First-principles data

Formula  Symmetry  Method  Remark  Volume [Å³ per atom]  measured
tetragonal KHI2  I4/mcm  vdW-DF3-opt1  -  32.1  -
monoclinic ordered Zr0.75Ti0.25CoGe  Pm  GGA-PBEsol  -  14.6  -
IrIn2O6  P42/mnm  GGA-PBEsol  doubtful  12.3  -
Pt2PdNi6  P42/mnm  r²SCAN  -  12.3  -
Ca2CoWO6  Fm-3m  WC  -  11.7  Ca2CoWO6 (P21/c): volume 11.67 Å³/atom (diffraction)
monoclinic Sn3SiSeO7  C2  r²SCAN  -  13.9  -
orthorhombic Cs2Te3  Cmc2_1  r²SCAN  -  47.1  -
rhombohedral LiErS2  R-3m  SevenNet-l3i5 (machine-learned potential)  -  20.1  -
orthorhombic ordered In0.25Ga0.75As0.5Sb0.5  Fmm2  r²SCAN  -  27.2  -
orthorhombic AgAu2Sn  Cmc2_1  PET-OMat-S (machine-learned potential)  -  20.5  -
HfV2Mo3Si3  Amm2  GGA-PBEsol  -  14.6  -
monoclinic CoTi2S4  C2/m  MACE-MPA-0 (machine-learned potential)  -  15.9  -